## GeC (germanium carbide) (R3m, #160)
PET-MAD-S 1.6 (machine-learned potential) results
volume: 11.9 Å³ per atom

## Mo3Al3Co2 (Pmm2, #25)
PBEsol results
volume: 13.8 Å³ per atom

## BaSr2Cu4 (Immm, #71)
HISS results
volume: 28.3 Å³ per atom

## Zn2Si2As3P (C2, #5)
LC-ωPBE results
volume: 20.1 Å³ per atom

## SnB2VO6 (R-3, #148), uniaxial strain ε = -0.8% along [0001]
HSE06 results
volume: 10.9 Å³ per atom

## Ca3Ga3Si2SbO14 (P321), +3% biaxial strain in the (0001) plane
PBEsol results
volume: 12.8 Å³ per atom

## hexagonal lanthanum sesquioxide (P-3m1, #164), (11-20) plane strained biaxially by -2%
PBEsol results
volume: 15.6 Å³ per atom
experiment: unstrained La2O3 (Ia-3): volume = 18.62 Å³/atom (diffraction)

## Ca3In2Ge4 (C2/m, #12)
PBEsol results
volume: 23.6 Å³ per atom

## HfV2Ta6C6 (Immm, #71), (010) plane strained biaxially by -2.4%
PBEsol results
volume: 12.0 Å³ per atom

## ZrPtGe (Pnma, #62), (001) plane strained biaxially by -1%
r2SCAN results
volume: 16.9 Å³ per atom
experiment: unstrained ZrPtGe (Pnma): volume = 16.91 Å³/atom (295 K, diffraction)

## FeCu2Ga (P4/mmm, #123)
LDA results
volume: 11.3 Å³ per atom

## C6H14N2 (P21/c, #14)
rVV10 results
volume: 7.5 Å³ per atom
experiment: volume = 8.18 Å³/atom (220 K, diffraction)